| Formula | Space group | Case | experiment | Theory | Remark | Top optical phonon [cm-1] |
|---|---|---|---|---|---|---|
| trigonal PtSnHfS6 | No. 156 | - | - | rVV10 | without LO-TO splitting | 339 |
| orthorhombic ordered Ga0.5Al0.5Sb | No. 31 | - | - | PBEsol | without LO-TO splitting | 312 |
| monoclinic AlZn3Ba2 | No. 8 | - | - | PBEsol | without LO-TO splitting | 243 |
| tetragonal Cs2GeCl5Br | No. 107 | -0.8% uniaxial strain along [110] | - | r²SCAN | without LO-TO splitting | 297 |
| monoclinic RuMnP4 | No. 10 | - | - | r²SCAN | without LO-TO splitting | 477 |
| tetragonal Hg3SeTe2 | No. 115 | - | - | PBEsol | without LO-TO splitting | 152 |
| W4Ag | I4/mmm | - | - | PBEsol | without LO-TO splitting | 215 |
| Sn2O3 | C2/m | +2% biaxial strain in the (001) plane, other dimensions held | - | rVV10 | without LO-TO splitting | 602 |
| BaCdGa | P63/mmc | - | - | PET-OMAD-S (machine-learned potential) | without LO-TO splitting | 138 |
| SnHgS2 | P3m1 | +0.5% uniaxial strain along [11-20] | - | PBEsol | doubtful: it relaxed to a cell whose proportions differ from the given one's by over 8%; without LO-TO splitting | 341 |
| orthorhombic CuRuZr4 | No. 65 | -1% biaxial strain in the (100) plane | - | PBEsol | without LO-TO splitting | 233 |
| β-mercury sulfide | No. 216 | +3% biaxial strain in the (001) plane, other dimensions held | HgS (F-43m): highest zone-centre phonon 177 cm⁻¹ (film, optical spectra) | Stillinger-Weber (force field) | without LO-TO splitting | 330 |